DFT results

PBE+D3(BJ) gives a 2D form of rhombohedral Bi2Te2S in R-3m (3 layers) an ionization potential of 5.01 eV.

DFT-PBE predicts that a (100)-oriented surface of umangite (Cu3Se2) (9.4 Å film) has a workfunction of 5.30 eV.

DFT-r2SCAN predicts that a neutral missing O atom (site 1 of 6) in orthorhombic Hf3ZrO8 in Pmm2 (24-atom cell) has a largest displacement of a host atom of 0.105 angstrom.

WC gives a 2D form of NbS2 a workfunction of 6.17 eV.

DFT-PBE predicts that a rhombohedral AlCu(10-11) slab in R-3m (4.8 Å film) has a surface energy per unit area of 0.98 J/m2.

PBEsol0 predicts that wurtzite GaP has a calculated widest band gap in the vicinity of the Fermi level of 2.766 eV and a calculated E_gap (HOMO-LUMO) of 2.766 eV. In experiments on GaP (P63mc), the band gap is 2.19 eV (nanostructure, film, 10 K, photoluminescence excitation).

DFT-PBEsol predicts that diamond-cubic Ge in Fd-3m has a lattice parameter a of 5.688 angstrom, a mass per unit volume of 5.242 g/cc, a nearest-neighbor distance averaged over all atoms of 2.463 angstrom and a mean Ge–neighbor distance (4 nearest neighbors) of 2.463 angstrom. In experiments on it, a = 5.65 Å (experimental reference value) and the density is 5.36 g/cm³ (diamond, 293 K).

DFT-PBE predicts that a C11b HfPd2(110) slab (7.3 Å film) has a DOS within ~0.2 eV of EF of 0.565 states/eV per atom.

GFN1-xTB (tight binding) predicts that neutral interstitial S in bulk Janus 2H-MoSSe (under +1.5% of biaxial strain in the (0001) plane, 24-atom cell) has a calculated widest band gap in the vicinity of the Fermi level of 0.551 eV and a calculated E_gap (HOMO-LUMO) of 0.551 eV. Measurements on MoSSe (P3m1) find an optical gap of 1.68 eV (film, 1 layer, photoluminescence).

SevenNet-l3i5 (machine-learned potential) gives a neutral interstitial F atom in rhombohedral CdHgSSe in R3m (28-atom cell, from the pure elements) an energy of formation of -2.05 eV.

DFT-r2SCAN gives monoclinic Sc3InO6 in Pc an alloy formation enthalpy from the Pbcn parent compounds In2O3 and Sc2O3 of 9.648 meV per atom.

DFT-PBEsol gives substitutional Cl on the O site in rhombohedral MgZnO2 in R-3m (under +2.4% of biaxial strain in the (0001) plane ({111} on the underlying cubic axes), 1 in 14) a substitution energy E_sub of 4.60 eV.